Calculated properties

With r²SCAN, we obtain for InGa6N7 [R3m] (under uniaxial strain of -0.5% in the [1-100] direction) a calculated smallest direct gap of 1.038 eV.
With PBE0@PBE, we obtain for AlB5N6 [P3m1] ((10-10) in-plane biaxial strain of -2.4%) a calculated smallest direct gap of 7.062 eV.
With HSE, we obtain for In2Al6AsPSb6 [Cm] ((001) in-plane biaxial strain of -1.5%) a calculated smallest direct gap of 0.750 eV, an energy relative to the unstrained cell of 5.141 meV/atom and a mean in-plane stress, positive in tension of -1.957 GPa.
Calculations on Ba3In2O6 [I4/mmm] (under uniaxial strain of -1.5% in the [100] direction) with r²SCAN yield a calculated smallest direct gap of 1.959 eV.
With evGW0@r²SCAN, we obtain for In6GaAs7 [R3] (at the lattice parameters of In6GaP7) a calculated smallest direct gap of 1.131 eV.
Calculations on Ba2Sb2O7 [C2/m] with r²SCAN yield a calculated smallest direct gap of 3.223 eV.
Calculations on NaGaAsH [P63mc] (on the lattice of NaGaPH) with HSE yield a calculated smallest direct gap of 2.770 eV and a median energy of the optical transitions of 5.331 eV.
Calculations on Ca2MoSeO8 [I-4] (+5.4% shear strain between [110] and [001]) with GGA-PBEsol yield a calculated smallest direct gap of 3.796 eV.
With HSE, we obtain for Cs2Rb2Mg4Sb3As [I4mm] a calculated smallest direct gap of 1.712 eV, a hole mass (harmonic mean over directions) of 0.518 m_e, a shear modulus (Hill average) of 12.88 GPa, a Young's modulus (Hill average) of 31.48 GPa, an elastic constant C11 of 51.21 GPa and an elastic constant C12 of 6.97 GPa.
With CAM-B3LYP, we obtain for GaAlNP [Pmn21] a calculated smallest direct gap of 3.308 eV and a median energy of the optical transitions of 9.155 eV.
Calculations on RbAlSe2O8 [P-3m1] (at 12 GPa) with r²SCAN yield a calculated smallest direct gap of 4.213 eV.
With HSE, we obtain for MoO3-II ((001) in-plane biaxial strain of -1%) a calculated smallest direct gap of 3.974 eV and a median energy of the optical transitions of 7.111 eV. As measured, MoO3 (orthorhombic alpha-MoO3, Pnma) has a smallest direct gap of 3.2 eV (nanostructure, diffuse reflectance spectroscopy).
With HSE, we obtain for LiRhSi2O6 [R3] a calculated smallest direct gap of 4.637 eV and a hole mass (harmonic mean over directions) of 3.172 m_e.
Calculations on Sr4Sn3O10 [I4/mmm] with HSE yield a calculated smallest direct gap of 4.035 eV.
Calculations on RbCaSbCl6 [P312] with HSE yield a calculated smallest direct gap of 4.466 eV, a shear modulus (Hill average) of 4.98 GPa, a Young's modulus (Hill average) of 13.21 GPa, an elastic constant C11 of 26.68 GPa, an elastic constant C12 of 16.21 GPa and an elastic constant C13 of 8.58 GPa.
Calculations on MgHg2Be2Te5 [Imm2] with r²SCANh yield a calculated smallest direct gap of 1.434 eV.
Calculations on Na2AgTl3S6 [C2/m] ((001) in-plane biaxial strain of +2.25%) with HSE yield a calculated smallest direct gap of 1.056 eV, an energy relative to the unstrained cell of 6.934 meV/atom and a mean in-plane stress, positive in tension of 2.209 GPa.
With DD-r²SCANH, we obtain for Ag2LaYS4 [I-4m2] a calculated smallest direct gap of 3.097 eV.
Calculations on Cd5S2Se3 [I4/mmm] with HSE yield a calculated smallest direct gap of 1.466 eV.
Calculations on 36H-SiC [P3m1] ((0001) in-plane biaxial strain of -0.5%) with GFN1-xTB (tight binding) yield a calculated smallest direct gap of 2.927 eV. Measurements on unstrained SiC (cubic, F-43m) find a smallest direct gap of 6.0 eV (300 K).
With HSE, we obtain for RbCdBiBr6 [P312] a calculated smallest direct gap of 4.440 eV, a shear modulus (Hill average) of 4.57 GPa, a Young's modulus (Hill average) of 12.13 GPa, an elastic constant C11 of 24.78 GPa, an elastic constant C12 of 13.21 GPa and an elastic constant C13 of 8.04 GPa.
With HSE, we obtain for Pb2I3Br [P-3m1] a calculated smallest direct gap of 2.621 eV and a hole mass (harmonic mean over directions) of 0.685 m_e.
Calculations on C9H5N [P-1] ((001) in-plane biaxial strain of -0.75%) with AK13 yield a calculated smallest direct gap of 3.189 eV.
Calculations on LaCN2F [Cmcm] with M05-2X yield a calculated smallest direct gap of 6.655 eV.